First-principles data

formula, symmetry, system, method, remark, result, measured
Ga3NP2, I-4m2, +1.5% biaxial strain in the (001) plane, DFT-PBEsol, -, strain energy per atom 3.160 meV/atom, -
hexagonal LiO, P63/mmc, -, DFT-PBEsol, -, hole eff. mass (directional harmonic avg.) 3.006 m_0, -
LiPd2Sn, Fm-3m, -, PET-OMAD-S (machine-learned potential), -, average volume per atom 15.2 Å^3/atom, volume 15.36 Å³/atom (diffraction)
ordered Ga0.5Al0.5P, P-4m2, -, DFT (LDA), doubtful, CBM effective mass 0.40 m_0, -
delafossite CuInO2, -, -, DFT-PBEsol, doubtful, hole eff. mass (directional harmonic avg.) 3.381 m_0, -
tetragonal Pt2Si, -, at 3 GPa, DFT-PBEsol, -, "bulk resistivity × MFP, basal plane 17.42 10⁻¹⁶ Ω m²; out-of-plane (c-axis) ρλ product 6.184 10⁻¹⁶ Ω m²", -
NaYSe2, R-3m, -, DFT-PBEsol, -, c13 22.87 GPa; c33 58.26 GPa; c44 23.65 GPa; VRH Poisson's ratio 0.236; longitudinal sound velocity v_l (polycrystalline) 4.141 km/s; transverse sound velocity v_t of the polycrystalline aggregate 2.434 km/s, -
KYSe2, R-3m, -, WC, -, hole eff. mass (directional harmonic avg.) 0.418 m_0, -
NbZrRuC, P-6m2, on the lattice of NbMoRuC, DFT-PBEsol, -, calculated band gap 0.00 eV, -
LuTi3N4, Pm-3m, -, DFT-PBEsol, -, longitudinal sound velocity v_l (polycrystalline) 8.153 km/s; transverse sound velocity v_t of the polycrystalline aggregate 4.918 km/s; Debye temperature from elastic wave velocities 746.3 K, -
defect chalcopyrite CdGa2Te4, I-4, -, PBE+D4, -, calculated E_g (direct) 1.120 eV, -
Al3NP2, P3m1, -, PET-OMat-S (machine-learned potential), -, softest optical mode frequency at q = 0 (negative if unstable) 90.13 cm^-1, -
OsO2, P42/mnm, -, DFT-r2SCAN, -, average volume per atom 10.6 Å^3/atom, volume 10.75 Å³/atom (diffraction)
C15 SrIr2, -, -, DFT-PBEsol, -, average volume per atom 18.6 Å^3/atom, -
TaVMoC2, R3m, -, PET-OMat-S (machine-learned potential), -, compression modulus 256 GPa, -
Ta, Im-3m, +1% biaxial strain in the (001) plane, DFT-PBEsol, -, "bulk resistivity × MFP, basal plane 4.241 10⁻¹⁶ Ω m²; out-of-plane (c-axis) ρλ product 4.019 10⁻¹⁶ Ω m²; strain energy per atom 2.734 meV/atom; average in-plane normal stress (+ tensile, − compressive) 2.351 GPa", -